DFT results

| compound | symmetry | method | result | experimental value |
|---|---|---|---|---|
| CaPd4Al3 | R-3m | r²SCAN | density of states at the Fermi energy 0.37 per eV per atom | - |
| monoclinic Sr2CoWO6 | - | HSE | largest sphere-integrated Co moment magnitude 2.64 μ_B | ordered moment 2.35 μB (powder, for Co, 4 K, neutron diffraction) |